DFT results

Compound & Symmetry & System & observed & Method & Result \\
\hline
V & Im-3m & at 6 GPa & V (Im-3m) at ambient pressure: volume = 13.86 Å³/atom (diffraction) & PET-MAD-S 1.6 (machine-learned potential) & volume 12.8 Å³/atom \\
SiC & P63/mmc & - & SiC (hexagonal, P63mc): density = 3211 kg/m³ (298 K) & r2SCAN+D3(BJ) & lattice constant a 3.072 Å; lattice constant c 7.918 Å; density 2.058 g/cm³; mean distance to the nearest neighbour 1.773 Å \\
Pb3HfZrSnO9 & P3m1 & - & - & DFT (PBEsol) & hole mass (harmonic mean over directions) 0.913 m_e \\
γ-H$_2$CdO$_2$ & - & +2% strain along the [100] axis, no transverse cell relaxation & - & HSE06@PBE & calculated smallest direct gap 3.293 eV \\
K8SeO3 & Pm-3m & - & - & DFT (PBEsol) & calculated band gap 1.36 eV \\
BaGaGeH & P3m1 & +3% biaxial strain in the (11-20) plane & - & DFT (PBE) & energy relative to the unstrained cell 10.42 meV/atom; mean in-plane stress, positive in tension 2.503 GPa \\
MgZnSi2O6 & R3 & - & - & MACE-MPA-0 (machine-learned potential) & shear modulus (Hill average) 89.52 GPa; Young's modulus (Hill average) 230.1 GPa; elastic constant C11 392.2 GPa; elastic constant C12 142.0 GPa; elastic constant C13 71.85 GPa; elastic constant C33 288.1 GPa \\
Si & - & - & shear modulus = 65 GPa (single crystal, approximate), Young's modulus = 163 GPa (single crystal, listed for {111} crack plane), C11 = 166 GPa (cubic, single crystal, 298 K), C12 = 63.9 GPa (diamond cubic, single crystal, 300 K, picosecond acoustics phonon imaging), C44 = 79.6 GPa (single crystal, 298 K, adiabatic), Poisson's ratio = 0.22 (298 K) & EDIP (force field) & shear modulus (Hill average) 64.36 GPa; Young's modulus (Hill average) 159.1 GPa; elastic constant C11 172.0 GPa; elastic constant C12 64.76 GPa; elastic constant C44 72.73 GPa; Poisson's ratio (Hill average) 0.236 \\
hcp Zr & - & under an applied pressure of 2 GPa & - & DFT (PBEsol) & resistivity times mean free path, ρλ (along c) 9.175 10⁻¹⁶ Ω m² \\
Ta2SnS6 & C2/m & - & - & PBE+D3(BJ) & volume 19.8 Å³/atom \\
Na$_4$ZrCO$_6$ & C2, monoclinic & biaxially strained by +1.5% in the (010) plane & - & DFT (PBE) & energy relative to the unstrained cell 0.735 meV/atom; mean in-plane stress, positive in tension 0.643 GPa \\
Si3GeC2 & Cc & - & - & hybrid DFT (HSE06) & calculated smallest direct gap 0.850 eV \\